Computed values

Compound & Space group & Case & expt. & Functional & Remark & Result \\
\hline
Mg$_2$Sn$_2$P$_3$As & #5 & - & - & DFT-r2SCAN & without LO-TO splitting & maximum zone-center phonon frequency (no LO-TO splitting) 357 cm-1 \\
In$_6$GaP$_7$ & #160 & - & - & BEEF-vdW & doubtful: it includes the strain energy of another functional's geometry & formation energy from the elements -0.22 eV per atom \\
HfZrGe2O8 & I-4m2 & +1.5% biaxial strain in the (100) plane & - & ωB97X & - & calculated bandgap energy 11.25 eV \\
Ag6AsPS8 & Pm & - & - & DFT-r2SCAN & - & formation energy from the elements -0.23 eV per atom \\
HfPtGe$_2$ & #129 & - & - & PET-OMat-S (machine-learned potential) & - & atomic volume 17.4 Å3/atom \\
In$_3$PSb$_2$ & #25 & - & - & PET-OMat-S (machine-learned potential) & - & K$_0$ 42 GPa \\
BaAgIn$_2$Ge & #44 & - & - & DFT-PBEsol & - & D(E) averaged from about 0.2 eV below to about 0.2 eV above E$_F$ 0.252 states/eV per atom; direction-averaged Drude plasma frequency 3.757 eV; ρ$_{0λ}$ averaged over transport directions 26.70 10⁻¹⁶ Ω m² \\
HfTaWMo & #6 & - & - & PET-OMat-S (machine-learned potential) & - & lowest ω$_{opt}$(Γ) (< 0 if imaginary) 106.9 cm-1 \\
Ti3Si4C7 & R3m & - & - & DFT-r2SCAN & without LO-TO splitting & maximum zone-center phonon frequency (no LO-TO splitting) 869 cm-1 \\
V$_5$Sn & #65 & - & - & DFT-r2SCAN & - & formation energy from the elements -0.06 eV per atom \\
Ca$_2$AgGa & #225 & - & - & r²SCAN+SOC & - & atomic volume 24.6 Å3/atom \\
Ca1 N2 Sn1 & I$\bar{4}$2d, #122 & - & - & PBEsol+D3(BJ) & doubtful: it relaxed to a cell whose proportions differ from the given one's by over 8% & m$_e$* 0.24 m0 \\
Ca$_2$SnF$_8$ & #12 & [010], [001] shear strain component = +2.25% & - & SCAN+rVV10 & - & strain energy per atom 0.323 meV atom⁻¹; shear stress τ 0.350 GPa \\
Cd$_2$SiO$_4$ & #55 & - & - & DFT-HSE06 & - & highest phonon frequency at q = 0 for the cell used in the calculation 803.1 cm-1 \\
BaSrLa$_2$I$_{10}$ & #5 & - & - & DFT-PBEsol & - & atomic volume 37.9 Å3/atom \\
In$_4$BiSb$_3$ & #107 & at 0.5 gigapascals & - & DFT-r2SCAN & - & atomic volume 29.9 Å3/atom \\
Ca$_3$GeO & #74 & +2.25% (001) biaxial strain & unstrained Ca3GeO (Pm-3m): volume 21.14 Å³/atom (diffraction) & DFT-r2SCAN & - & atomic volume 21.6 Å3/atom \\
tetragonal SiS2 & I-42d & - & - & DFT-PBEsol & - & calculated bandgap energy 2.90 eV \\
GaB$_3$N$_2$Sb$_2$ & #44 & - & - & SOGGA & - & D(E) averaged from about 0.2 eV below to about 0.2 eV above E$_F$ 0.206 states/eV per atom \\
CsGaTe$_2$ & #2 & - & - & DFT-r2SCAN & - & lowest ω$_{opt}$(Γ) (< 0 if imaginary) 17.45 cm-1; mean high-frequency relative permittivity 4.755; orientationally averaged refractive index in the long-wavelength limit 2.181 \\
K$_2$CdBrCl$_3$ & #8 & - & - & DFT-PBEsol & - & K$_0$ 19 GPa \\
InGaB$_2$N$_4$ & #38 & uniaxially strained by +1.2% along [010] & - & r²SCAN+D3(BJ)-ATM & - & lowest ω$_{opt}$(Γ) (< 0 if imaginary) 115.3 cm-1; mean high-frequency relative permittivity 5.894; orientationally averaged refractive index in the long-wavelength limit 2.428 \\
AgAl$_3$As$_2$Te$_2$ & #115 & - & - & MGGAC & - & calculated bandgap energy 1.54 eV \\
YPt & #221 & - & - & DFT-HSE06 & - & D(E) averaged from about 0.2 eV below to about 0.2 eV above E$_F$ 0.460 states/eV per atom; Fermi velocity averaged over the Fermi surface 9.495 10⁵ m/s \\
HfZrRuZn & #139 & lattice fixed to that of HfNbRuZn & - & DFT-HSE06 & without LO-TO splitting & maximum zone-center phonon frequency (no LO-TO splitting) 259 cm-1 \\
MoNi$_2$Cu & #123 & - & - & DFT-r2SCAN & - & bulk resistivity at room temperature 11.1 μΩ cm \\
TaNbTiSi$_6$ & #3 & - & - & PET-MAD-S 1.6 (machine-learned potential) & - & formation energy from the elements -0.51 eV per atom \\
In2Ga3N5 & I-4m2 & - & In2Ga3N5 (alloy, P63mc): band gap 2.05 eV (film, optical transmission) & DFT-HSE06 & - & calculated smallest valence-to-conduction band gap at the same k-point 1.648 eV \\
BaLaBS$_4$ & #12 & - & - & DFT-PBEsol & - & total (electronic + ionic) dielectric constant 14.0 \\
BaPdAlGa & #160 & - & - & DFT-PBEsol & - & lowest ω$_{opt}$(Γ) (< 0 if imaginary) 68.05 cm-1 \\
TaNi$_2$In & #225 & - & - & DFT-PBEsol & - & atomic volume 14.2 Å3/atom \\
Rh$_3$In & #221 & lattice fixed to that of Pt$_3$In & - & DFT-r2SCAN & - & bulk resistivity at room temperature 34.0 μΩ cm \\